Calculated properties

Sb1 Sc2 Te1 (Pmmn, No. 59), on the lattice of Sc2SbSe / HSEsol / computed band gap 0.00 eV
Cd6 S3 Se4 Sn1 (Cm, No. 8), on the lattice of Pb6SnS3Se4 / DFT (LDA) / computed band gap 0.66 eV
MoSSe (Cm) / BEEF-vdW / computed band gap 0.90 eV [expt.: MoSSe (P3m1): optical gap = 1.78 eV (film, 1 layer, 0 K, photoluminescence of the neutral exciton)]
As1 Li3 O4 (P-43n, No. 218), -1.5% biaxial strain in the (001) plane / hybrid DFT (HSE06) / computed band gap 6.08 eV
anticotunnite Li2O, at 8 GPa / DD-RSH-CAM / computed band gap 10.42 eV [expt.: Li2O (Fm-3m) at ambient pressure: band gap = 8.0 eV (single crystal)]
ZrSnSe4 (P2/m) / hybrid DFT (HSE06) / computed band gap 0.00 eV
Mg1 Pb1 Sn1 Te3 (C2/c, No. 15), C2 order with 71% unlike pairs / hybrid DFT (HSE06) (remark: doubtful: a label or description may not fit the structure that was computed) / computed band gap 0.74 eV
At2 Cl1 La1 (R3m, No. 160) / DFT-PBEsol / computed band gap 1.98 eV
Cl2 O1 Zn2 (Fddd, No. 70) / hybrid DFT (HSE06) / computed band gap 3.91 eV
O2 Sn1 (P6222, No. 180) / evGW0@r²SCAN / computed band gap 4.88 eV [expt.: O2 Sn1 (tetragonal): band gap = 3.6 eV (bulk value)]
Al1 Ga1 N2 (P3m1, No. 156), at 3 GPa / hybrid DFT (HSE06) / computed band gap 4.34 eV
Br6 Cd1 Cr1 Tl1 (P312, No. 149) / hybrid DFT (HSE06) / computed band gap 2.47 eV
Ir2Te (P63/mmc), on the lattice of Pt2Te / hybrid DFT (HSE06) / computed band gap 0.00 eV
C7H7BrN2S (P-1, No. 2), at 3 GPa / rVV10 / computed band gap 2.89 eV
Al1 In4 P2 Sb3 (C2, No. 5) / B3LYP / computed band gap 1.10 eV
PbZnSSe (P2/m) / OFR2 / computed band gap 0.00 eV